Simulation summary

According to DFT-HSE06, TiPt6Si4 (P-6m2, No. 187) has a density of electronic states g(E) within roughly 0.4 eV on either side of the Fermi level of 0.278 states/eV per atom. According to HISS, Zr5Zn (P4/mmm, No. 123) (remark: without LO-TO splitting) has a highest-frequency Γ mode without LO–TO splitting of 196 cm⁻¹. As measured, CaS (Fm-3m) has a volume of 23.03 Å³/atom (diffraction). At the BEEF-vdW level, CaS (P63/mmc) shows a cell volume per atom of 24.0 A^3/atom. According to DFT-r2SCAN, HfNiAl5 (P4/mmm, No. 123) has an a of 4.098 Å, a cell parameter along the c axis of 6.634 Å, a D_calc of 5.546 g/cm³ and an average nearest-neighbor distance of 2.558 Å.